{"compound": "tetragonal Fe-Cu compound FeCu", "space_group": "No. 141", "method": "PBE", "E_form [eV atom⁻¹]": 0.17, "measured": "FeCu (alloy, Fm-3m): formation enthalpy 25.99 kJ/mol, or 0.1347 eV/atom (DSC heat of decomposition into Fe and Cu)"}
{"compound": "trigonal Al₂B₄N₅Sb", "space_group": "No. 164", "method": "PET-OMAD-S (machine-learned potential)", "remark": "doubtful: it includes the strain energy of another functional's geometry", "E_form [eV atom⁻¹]": -0.06}
{"compound": "rhombohedral Zn₇S₂Se₅", "space_group": "No. 160", "method": "PBE", "E_form [eV atom⁻¹]": -0.72}
{"compound": "Bi8Se9", "space_group": "R-3m", "method": "rev-vdW-DF2", "E_form [eV atom⁻¹]": -0.32, "measured": "formation enthalpy -500 kJ/mol (powder, 298 K, EMF of concentration cells)"}
{"compound": "orthorhombic zinc tin nitride (ZnSnN₂)", "space_group": "No. 29", "method": "PET-OMat-S (machine-learned potential)", "E_form [eV atom⁻¹]": 0.05}
{"compound": "HfNb3Si4", "space_group": "Pmmn", "method": "PET-OMAD-S (machine-learned potential)", "E_form [eV atom⁻¹]": -0.45}
{"compound": "trigonal AlIn₂NAs₂", "space_group": "No. 156", "method": "PBE", "E_form [eV atom⁻¹]": -0.16}
{"compound": "orthorhombic AgCuO (silver copper oxide)", "space_group": "No. 67", "method": "rSCAN", "remark": "doubtful: it includes the strain energy of another functional's geometry", "E_form [eV atom⁻¹]": -0.32}
{"compound": "orthorhombic Pt₄GeSi", "space_group": "No. 26", "method": "LDA", "remark": "doubtful: it includes the strain energy of another functional's geometry", "E_form [eV atom⁻¹]": -0.50}
{"compound": "orthorhombic Ta₂WMoP₄ (tantalum tungsten molybdenum phosphide)", "space_group": "No. 25", "method": "r²SCAN", "E_form [eV atom⁻¹]": -0.76}
{"compound": "orthorhombic GaInNSb", "space_group": "No. 25", "method": "RPBE", "remark": "doubtful: it includes the strain energy of another functional's geometry", "E_form [eV atom⁻¹]": 0.23}
{"compound": "AgHgI2", "space_group": "P3m1", "method": "r²SCAN", "E_form [eV atom⁻¹]": -0.20}
{"compound": "aluminium arsenide (AlAs)", "method": "PBE+D3(BJ)", "E_form [eV atom⁻¹]": -0.44, "measured": "formation enthalpy -27.8 kcal/mol (298 K)"}
{"compound": "ScTaH2", "space_group": "Pmmm", "method": "PET-OMat-S (machine-learned potential)", "E_form [eV atom⁻¹]": -0.28}
{"compound": "trigonal PbSi₃C₃Sn", "space_group": "No. 156", "method": "rev-vdW-DF2", "E_form [eV atom⁻¹]": -0.02}
{"compound": "rhombohedral CuInI₄ (copper indium iodide)", "space_group": "No. 166", "method": "optB88-vdW", "E_form [eV atom⁻¹]": -0.63}
{"compound": "R-niobia", "space_group": "No. 12", "method": "PBE+D2", "remark": "doubtful: it includes the strain energy of another functional's geometry", "E_form [eV atom⁻¹]": -2.66, "measured": "Nb2O5 (phase not stated): formation enthalpy -463.2 kcal/mol, or -2.869 eV/atom (298 K)"}
{"compound": "rhombohedral YSc₃AlN₅ (yttrium scandium aluminum nitride)", "space_group": "No. 160", "method": "PBE", "E_form [eV atom⁻¹]": -1.64}
{"compound": "rhombohedral InAuSb₂ (indium gold antimonide)", "space_group": "No. 160", "method": "rSCAN", "remark": "doubtful: it includes the strain energy of another functional's geometry", "E_form [eV atom⁻¹]": 0.02}
{"compound": "monoclinic Ge₂Sc₂Se₂Te₃", "space_group": "No. 8", "method": "optB88-vdW", "remark": "doubtful: it includes the strain energy of another functional's geometry", "E_form [eV atom⁻¹]": -0.86}
{"compound": "Fe7Al2Ga2", "space_group": "P-6m2", "method": "MACE-MPA-0 (machine-learned potential)", "E_form [eV atom⁻¹]": -0.07}
{"compound": "tetragonal germanium(IV) sulfide (GeS₂)", "space_group": "No. 136", "method": "PET-OMAD-S (machine-learned potential)", "E_form [eV atom⁻¹]": -0.09, "measured": "GeS2 (P21/c): formation enthalpy -125 kJ/mol (at 298 K, by fluorine bomb calorimetry)"}
{"compound": "IrNi3Si4", "space_group": "Pmc21", "method": "PBEsol", "remark": "doubtful: it includes the strain energy of another functional's geometry", "E_form [eV atom⁻¹]": -0.58}
{"compound": "ScCuTi2O6", "space_group": "I-42m", "method": "MACE-MPA-0 (machine-learned potential)", "E_form [eV atom⁻¹]": -2.66}